DFT results

crystal	symmetry	case	functional	remark	result	experiment
K$_2$MgH$_4$Cr$_2$O$_{10}$	P$\bar{1}$, #2	Cr-site vanadium, 1 in every 6 substituted	r²SCAN+rVV10	-	net spin magnetization integrated over the cell 1 μB; maximum site-projected spin moment 0.648 μB	-
InGeI$_3$	Cmcm, #63	-	LDA	-	computed energy band gap 1.51 eV	-
ordered Cd$_{0.5}$Zn$_{0.5}$O	Cm, #8	Cd-site Cu (CuCd) (site 2 of 2), x_Cu = 25%	r²SCAN	-	lattice constant a 11.02 Å; b 3.285 Å; unit-cell parameter c 5.949 Å; average distance from the dopant site to its 4 nearest neighbors 1.996 Å; change in average atomic volume -4.817 %	-
Cd2SnO4	Pbam	C substituting for O (5-fold site), 1 in 16	PBEsol+D3	-	net spin magnetization integrated over the cell 2.062 μB; maximum site-projected spin moment 0.950 μB	-
(0001)-oriented D019 Ni$_3$In surface	-	8.3 Å thin film	r²SCAN	-	computed energy band gap 0.00 eV	bulk Ni3In (P63/mmc): band gap = 0 eV (a metal, no gap)
(010)-oriented ordered Ga$_{0.5}$Al$_{0.5}$As$_{0.5}$Sb$_{0.5}$ surface	Cm, #8	13.3 Å thin film	HSE	-	computed energy band gap 0.00 eV	-
SrMgNiGa	R3m, #160	-	WC	-	DOS near E$_F$ (about ±0.4 eV) 0.638 states/eV per atom	-
TiTaMoAl	P4mm, #99	-	GGA-PBEsol	without LO-TO splitting	top zone-centre optical mode 313 cm^-1	-